With r2SCAN, we obtain for a Ni dopant on a B site in hexagonal Ca3BPO3 (space group P63/mmc, hexagonal) (sublattice concentration 1/6) a lattice constant a of 5.118 Å, a lattice constant c of 11.83 Å, a mean distance from the doped site to its 3 nearest neighbours of 1.873 Å and a change in volume per atom of 2.264 %.
Calculations on a C dopant on a B site (site 4 of 4) in beta-B3Si (sublattice concentration 1/24) with r2SCAN yield a lattice constant a of 8.371 Å, a lattice constant b of 12.56 Å, a lattice constant c of 6.139 Å, a mean distance from the doped site to its 6 nearest neighbours of 1.776 Å and a change in volume per atom of -0.942 %.
With r2SCAN, we obtain for a Ga dopant on an Al site in monoclinic Sr3Al2Sn4 (space group C2/m, monoclinic) (sublattice concentration 1/6) a lattice constant a of 13.15 Å, a lattice constant b of 4.525 Å, a lattice constant c of 9.536 Å, a mean distance from the doped site to its 4 nearest neighbours of 2.794 Å and a change in volume per atom of 0.034 %.
Calculations on CaAs (space group P-62m) with r2SCAN yield a lattice constant a of 7.871 Å, a lattice constant c of 5.926 Å, a density of 3.604 g/cm³, a mean distance to the nearest neighbour of 2.774 Å and a mean distance from Ca to its 6 nearest neighbours of 3.024 Å. Measurements on it find a = 7.858, c = 5.921 Å (diffraction).
With r2SCAN, we obtain for a B dopant on a C site (site 4 of 4) in rhombohedral Hf3Ta4C7 (space group R-3m, rhombohedral) (4.76% B substitution) a lattice constant a of 3.213 Å, a lattice constant c of 55.00 Å, a mean distance from the doped site to its 6 nearest neighbours of 2.260 Å and a change in volume per atom of 0.390 %.
Calculations on RuRh4Pt7 (space group P-3m1) with r2SCAN yield a lattice constant a of 2.746 Å and a lattice constant c of 26.88 Å.
Calculations on CsPbInCl6 (space group P312) with PBEsol yield a lattice constant a of 7.114 Å, a lattice constant c of 7.349 Å, a density of 3.442 g/cm³, a mean distance to the nearest neighbour of 2.668 Å and a mean distance from Cl to its nearest neighbour of 2.529 Å.
Calculations on hexagonal Hf6RhSn2 (space group P-62m, hexagonal) with r2SCAN yield a lattice constant a of 7.969 Å and a lattice constant c of 3.448 Å.
Calculations on a Sb dopant on a Te site in trigonal Cd2HgSe2Te (space group P3m1, trigonal) (sublattice concentration 1/4) with r2SCAN yield a lattice constant a of 4.414 Å, a lattice constant c of 10.96 Å, a mean distance from the doped site to its 4 nearest neighbours of 2.735 Å and a change in volume per atom of -0.645 %.
With HSE06, we obtain for orthorhombic Bi2SSe2 (space group Pnma, orthorhombic) a lattice constant a of 12.05 Å, a lattice constant b of 4.076 Å, a lattice constant c of 11.44 Å, a density of 7.186 g/cm³, a mean distance to the nearest neighbour of 2.705 Å and a shortest distance between two atoms of 2.668 Å.
With r2SCAN, we obtain for rhombohedral Hf3NbN4 (space group R-3m, rhombohedral) a lattice constant a of 3.180 Å and a lattice constant c of 31.21 Å.
With r2SCAN+D3(BJ), we obtain for an In dopant on a Si site in trigonal SiP (space group P-3m1, trigonal) (sublattice concentration 1/18) a lattice constant a of 3.561 Å, a lattice constant c of 7.367 Å, a mean distance from the doped site to its 4 nearest neighbours of 2.491 Å and a change in volume per atom of -1.130 %.
Calculations on hexagonal La2LuScO6 (space group P-6m2, hexagonal) with HSE06 yield a lattice constant a of 3.781 Å and a lattice constant c of 12.58 Å.
Calculations on monoclinic SnGeSi2O8 (space group P2, monoclinic) with HSE06 yield a lattice constant a of 4.315 Å, a lattice constant b of 5.260 Å and a lattice constant c of 4.746 Å.
With r2SCAN, we obtain for trigonal Ti2Rh3Cu (space group P-3m1, trigonal) a lattice constant a of 4.282 Å and a lattice constant c of 10.52 Å.
With r2SCAN, we obtain for a Pt dopant on an Au site (next to 3 Bi, 2 In and 3 Sn) in rhombohedral Au5In5Sn2Bi3 (space group R3m, rhombohedral) (20% Pt substitution) a lattice constant a of 4.649 Å, a lattice constant c of 60.74 Å, a mean distance from the doped site to its 8 nearest neighbours of 2.876 Å and a change in volume per atom of -1.963 %.
Calculations on tetragonal Rh3Pt (space group P4/mmm, tetragonal) with r2SCAN yield a lattice constant a of 2.712 Å, a lattice constant c of 7.700 Å, a density of 14.77 g/cm³, a mean distance to the nearest neighbour of 2.683 Å and a shortest distance between two atoms of 2.673 Å.
Calculations on orthorhombic Pu (space group Fddd, orthorhombic) with r2SCAN yield a lattice constant a of 3.614 Å, a lattice constant b of 5.574 Å, a lattice constant c of 6.863 Å, a density of 23.45 g/cm³, a mean distance to the nearest neighbour of 2.388 Å and a shortest distance between two atoms of 2.388 Å. In experiments on it, the density is 17.15 g/cm³ (γ, orthorhombic).
Calculations on monoclinic PdSnSe3 (space group C2/m, monoclinic) with r2SCAN+rVV10 yield a lattice constant a of 15.34 Å, a lattice constant b of 3.757 Å and a lattice constant c of 9.591 Å.
With r2SCAN, we obtain for Na substituting for Sb in Cu3SbSe4 (space group I-42m) (1 in 4) a lattice constant a of 5.641 Å, a lattice constant c of 11.37 Å, a mean distance from the doped site to its 4 nearest neighbours of 2.744 Å and a change in volume per atom of -0.156 %.
Calculations on an In dopant on a Ge site in rhombohedral GeSi11 (space group R3, rhombohedral) (sublattice concentration 1/4) with r2SCAN yield a lattice constant a of 6.676 Å, a lattice constant c of 19.14 Å, a mean distance from the doped site to its 4 nearest neighbours of 2.532 Å and a change in volume per atom of 0.920 %.
Calculations on a La dopant on a Sr site in monoclinic SrSb2 (space group P21/m, monoclinic) (sublattice concentration 1/8) with PBEsol yield a lattice constant a of 4.761 Å, a lattice constant b of 4.347 Å, a lattice constant c of 8.899 Å, a mean distance from the doped site to its 10 nearest neighbours of 3.378 Å and a change in volume per atom of -1.768 %.
Calculations on cubic YRhPdIn (space group F-43m, cubic) with r2SCAN yield a lattice constant a of 6.680 Å.
With PBEsol, we obtain for cubic CoAl (space group P213, cubic) a lattice constant a of 4.544 Å, a density of 6.084 g/cm³, a mean distance to the nearest neighbour of 2.357 Å and a shortest distance between two atoms of 2.357 Å. Experiment gives CoAl (Pm-3m) a density of 6.07 g/cm³ (pycnometric).
With r2SCAN, we obtain for hexagonal ScPtZn (space group P-62m, hexagonal) a lattice constant a of 7.019 Å, a lattice constant c of 3.643 Å, a density of 9.790 g/cm³, a mean distance to the nearest neighbour of 2.669 Å and a mean distance from Sc to its 11 nearest neighbours of 2.940 Å.
With r2SCAN, we obtain for a N dopant on an O site (next to 1 Mo) in monoclinic VMoO5 (space group Cm, monoclinic) (sublattice concentration 1/20) a lattice constant a of 9.436 Å, a lattice constant b of 3.693 Å, a lattice constant c of 6.388 Å, a mean distance from the doped site to its nearest neighbour of 1.713 Å and a change in volume per atom of 0.233 %.
Calculations on orthorhombic Ag4Al3 (space group Immm, orthorhombic) with r2SCAN yield a lattice constant a of 3.018 Å, a lattice constant b of 3.848 Å, a lattice constant c of 19.70 Å, a density of 7.439 g/cm³, a mean distance to the nearest neighbour of 2.758 Å and a shortest distance between two atoms of 2.729 Å.
Calculations on orthorhombic Cs3ReO5 (space group Cmcm, orthorhombic) with HSE06 yield a lattice constant a of 9.763 Å, a lattice constant b of 8.976 Å and a lattice constant c of 9.114 Å.
With PBEsol, we obtain for tetragonal Ti4VBi2 (space group I4/mcm, tetragonal) a lattice constant a of 10.44 Å, a lattice constant c of 5.058 Å, a density of 7.963 g/cm³, a mean distance to the nearest neighbour of 2.648 Å and a shortest distance between two atoms of 2.529 Å.
Calculations on a Zr dopant on a Sc site in tetragonal Sc2NbSi2 (space group P4/mbm, tetragonal) (sublattice concentration 1/12) with r2SCAN yield a lattice constant a of 6.892 Å, a lattice constant c of 3.775 Å, a mean distance from the doped site to its 6 nearest neighbours of 2.795 Å and a change in volume per atom of -0.099 %.
With r2SCAN, we obtain for monoclinic Sc3Hf2ZrN6 (space group C2/m, monoclinic) a lattice constant a of 5.535 Å, a lattice constant b of 9.586 Å and a lattice constant c of 5.543 Å.
Calculations on a slab cut parallel to the (10-11) plane of MgSnP (~8 Å thick, indexed on the ordered crystal's axes) with PBEsol yield a lattice constant a of 4.452 Å, a lattice constant b of 18.46 Å, a mean distance to the nearest neighbour of 2.481 Å and a height between the outermost atoms of 6.780 Å.